Calculated properties

MACE-MPA-0 (machine-learned potential) predicts that rhombohedral Sb (R$\bar{3}$m, No. 166) (+1% biaxial strain in the (0001) plane) (remark: without LO-TO splitting) has a maximum zone-center phonon frequency (no LO-TO splitting) of 161 cm^-1. Experimentally, Sb (R-3m) has a highest zone-centre phonon of 150 cm⁻¹ (at room temperature, by Raman spectroscopy, on crystalline antimony of 99.999% purity).
PBE+D3(BJ) predicts that tetragonal Si$_5$C$_3$Ge$_2$ (I$\bar{4}$m2, No. 119) has an electronic density of states near the Fermi level (within about 0.2 eV) of 0.207 states/eV per atom.
LAK predicts that trigonal Mg$_3$Zn$_3$SSe$_5$ (P3m1, No. 156) (on the lattice of Cd3Zn3SSe5) has a CBM effective mass of 0.22 m₀.
DFT (PBEsol) gives Li2TaNbO6 (R-3) a heat of formation of -2.7 eV per atom.
DFT (PBE) predicts that Ru4HgPb (P-6m2) (remark: doubtful) has a net spin moment of 0.4 Bohr magnetons per atom.
DFT (r2SCAN) predicts that tetragonal YSc$_2$InN$_4$ (I$\bar{4}$m2, No. 119) (remark: doubtful: it includes the strain energy of another functional's geometry) has a heat of formation of -1.5 eV per atom.
PET-OMat-S (machine-learned potential) predicts that monoclinic HfSi$_2$N$_4$ (Pm, No. 6) (-1% uniaxial strain along [010]) has a mean atomic volume of 12 A^3/atom.
revPBE gives trigonal Au$_3$Ag$_2$Cu$_2$In$_2$ (P3m1, No. 156) (remark: doubtful: it includes the strain energy of another functional's geometry) a heat of formation of 0.0 eV per atom.
DFT (PBEsol) gives rhombohedral NaCu$_3$O$_2$ (R$\bar{3}$m, No. 166) an a of 5.992 angstrom, a unit cell dimension c of 8.279 angstrom, a ρ of 4.753 g cm⁻³, an average nearest-neighbour interatomic distance of 1.882 angstrom, a minimum distance from Na to its nearest neighbors of 2.200 angstrom and a longest Na–X distance (X = first-shell neighbor) of 2.200 angstrom.
PET-OMAD-S (machine-learned potential) gives monoclinic In$_6$P$_5$Sb (Cm, No. 8) (-1% uniaxial strain along [100]) a strain energy per atom of 0.410 meV per atom and an applied uniaxial stress (σ > 0 for tension) of -0.486 GPa.
DFT (r2SCAN) gives LuV4Co3O12 (C2/m) a largest single-site spin moment (m$_{max}$) of 2.590 μB.
PBE+U gives NiZnZrO4 (C2) a mean atomic volume of 12 A^3/atom.
DFT (LDA) gives Ge2CO2 (I-4m2) (-1% biaxial strain in the (001) plane) a calculated E$_g$ (direct) of 1.798 eV.
HSE06@PBE predicts that rhombohedral HfSiC$_2$ (R3m, No. 160) has a calculated E$_g$ (direct) of 2.122 eV.
DFT (PBE) predicts that face-centered cubic Rh has an electronic density of states near the Fermi level (within about 0.2 eV) of 1.367 states/eV per atom and an average v$_F$ of 5.864 10⁵ m/s.
PBE+U predicts that EuCo4Sn6 (I-42m) has a heat of formation of -0.2 eV per atom.
PW91 gives wurtzite CdTe (P6$_3$mc, No. 186) a stiffness matrix element C33 of 64.69 GPa, a stiffness matrix element C44 of 11.33 GPa, a ν$_{VRH}$ of 0.334, an aggregate compressional wave velocity V$_P$ of 3.117 km s⁻¹, a transverse sound velocity v$_t$ of the polycrystalline aggregate of 1.556 km s⁻¹ and a Θ$_D$ (elastic) of 157.8 K. Experimentally, CdTe (F-43m) has a Poisson's ratio of 0.4 and a Debye temperature of 161 K (calorimetric, low-temperature heat capacity). Experimentally, CdTe (zincblende, F-43m) has a longitudinal speed of sound of 3.35 km/s and a transverse speed of sound of 1.7 km/s (300 K).
DFT (r2SCAN) gives tetragonal TiSi$_3$O$_8$ (P$\bar{4}$m2, No. 115) (on the lattice of GeSi3O8) an average nearest-neighbour interatomic distance of 1.602 angstrom and a ⟨d$_{NN}$⟩ (Ti site, 4-fold coordination) of 1.760 angstrom.
DFT (PBEsol) predicts that SnGeSe4 (Cmmm) has a heat of formation of 0.0 eV per atom.
revPBE+D3(BJ) gives a sheet of Ga2SeS (remark: doubtful) a CBM depth below vacuum of 3.7 eV.
DFT (r2SCAN) gives monoclinic Pb$_5$Se$_2$Te$_3$ (C2/m, No. 12) (+1% biaxial strain in the (001) plane, other dimensions held) a directional harmonic mean hole mass ⟨1/m$_h$*⟩⁻¹ of 0.122 m₀.
DFT (PBEsol) predicts that monoclinic NbMo$_3$ (P2/m, No. 10) has an a of 2.749 angstrom, a lattice parameter b of 4.463 angstrom, a unit cell dimension c of 5.228 angstrom, a ρ of 10.01 g cm⁻³ and an average nearest-neighbour interatomic distance of 2.723 angstrom.
PBE+D3(BJ) predicts that monoclinic CuAsCl$_4$ (C2/m, No. 12) has a heat of formation of -0.6 eV per atom.
DFT (PBE) predicts that TiTaNb2N4 (P4/mmm) has an electronic density of states near the Fermi level (within about 0.2 eV) of 0.451 states/eV per atom.